{"compound": "FeCoPtNi", "space_group": "#47", "method": "EAM (force field)", "K0 [GPa]": 185}
{"compound": "Sn2GeSi5", "space_group": "#8", "method": "MACE-MPA-0 (machine-learned potential)", "K0 [GPa]": 68}
{"compound": "rocksalt InTe", "method": "DFT-r2SCAN", "K0 [GPa]": 46, "measured": "bulk modulus 69.7 GPa (6-coordinate)"}
{"compound": "W2CoCu", "space_group": "#123", "method": "PET-OMat-S (machine-learned potential)", "K0 [GPa]": 226}
{"compound": "K2Ag2SeTe", "space_group": "P4mm", "method": "DFT-PBEsol", "K0 [GPa]": 29}
{"compound": "HfMo3N4", "space_group": "#10", "method": "SevenNet-0 (machine-learned potential)", "K0 [GPa]": 329}
{"compound": "Li2CdSiS4", "space_group": "#82", "method": "DFT-PBE", "K0 [GPa]": 40}
{"compound": "β-In2Se3", "method": "PBE+D3(BJ)", "K0 [GPa]": 40, "measured": "In2Se3 (beta' (monoclinic, layered), C2/m): bulk modulus 41.7 GPa (powder, synchrotron XRD in diamond anvil cell)"}